orthorhombic strontium hafnate in Pnma, no. 62 by hybrid DFT (HSE06) → theoretical band gap 5.88 eV; vs lab value: SrHfO3 (Pnma): band gap = 6.1 eV (film, spectroscopic ellipsometry)
Ga4C3 in R-3m, no. 166 by hybrid DFT (HSE06) → mean atomic volume 12.3 Å^3/atom
CrNi15Sb4 in P2_1/m, no. 11 by DFT (r2SCAN) → net spin moment 0.00 μB/atom
In2TiO5 (indium titanate) in Pnma, no. 62, La_Ti by r²SCAN, against HSE06's band edges → position of the defect's donor level below E_CBM 2.33 eV, EA − EV 1.36 eV, ionization energy of the deepest defect level, measured from the nearer band edge 1.36 eV
FeTi16Sn3O40 in P1 by DFT (r2SCAN) → E_form -2.98 eV atom⁻¹
t-triiron boride in I-4, no. 82, (110)-oriented surface, slab: large by learned potential, on a structure that it relaxed and DFT didn't → MLIP adsorption energy of H (MLIP-relaxed structure, no DFT relaxation) -0.476 eV
Ca5Al2Si3O14 in C2/c, no. 15 by DFT (r2SCAN) → E_form -3.26 eV atom⁻¹
Sc23ReSe24S24 in P1 by DFT (r2SCAN) → E_form -1.62 eV atom⁻¹
LaIrIn2 in Cmcm, no. 63, (112)-oriented surface by DFT (r2SCAN) → specific surface energy 0.89 J m⁻²
La5B2 in C2/c, no. 15, NSP calculation by DFT (r2SCAN) → mean atomic volume 27.0 Å^3/atom
CePd2In6Sn in I4/mmm, (103) surface by RPBE → specific surface energy 0.64 J m⁻²
Mn2FeCo in F-43m by DFT (r2SCAN) (remark: the magnetic order is undecided) → net spin moment 1.08 μB/atom
AgIn3Sb2Te2 in P-4m2, no. 115 by r²SCAN+rVV10 → E_form -0.26 eV atom⁻¹
Y7CdZr8N16 in P-1, no. 2 by DFT (r2SCAN) → net spin moment 0.00 μB/atom
Ag2MgSnSe4 in I-4 by DFT (r2SCAN) → E_form -0.59 eV atom⁻¹
NaV4O8 in I4/m, no. 87 by DFT (r2SCAN) → D_calc 4.20 g cm⁻³, decomposition energy ΔEd (compound minus competing phases) 55 meV atom⁻¹, E_coh 5.84 eV atom⁻¹, electronic density of states at the Fermi level N(EF) 0.30 per eV per atom